Computed values

Within GGA-PBEsol, PtCo7Ge7Si (space group Cm) (-3% biaxial strain in the (010) plane) is found to have a calculated energy band gap of 0.00 eV.

Within HSE06, AlN (space group F-43m) is found to have a calculated energy band gap of 4.62 eV. In the lab, AlN (F-43m) shows a band gap of 5.4 eV (zincblende, 0 K).

Within GW (G₀W₀@PBE), wurtzite cadmium(II) sulfide (space group P63mc) is found to have a calculated energy band gap of 2.20 eV. As measured, CdS (P63mc) has a band gap of 2.58 eV (at 1.3 K).

Within GW (G₀W₀@PBE), TlGeI3 (space group R3m) (uniaxially strained by +1.6% along [0001], zero transverse strain) is found to have a calculated energy band gap of 1.59 eV.

PbGe4SiN8 (space group C2/m) was studied in GGA-PBEsol, where its calculated energy band gap equals 0.41 eV.

Within HSE06, ScNbAs2 (space group P-6m2) (at p = 5 GPa) is found to have a calculated energy band gap of 0.00 eV.

Ca3BN3 (space group P4/mmm) was studied in HSE03, where its calculated energy band gap equals 1.13 eV.

PbGeO2 (space group P4/nmm) was studied in HSE06@PBE, where its calculated energy band gap equals 2.00 eV.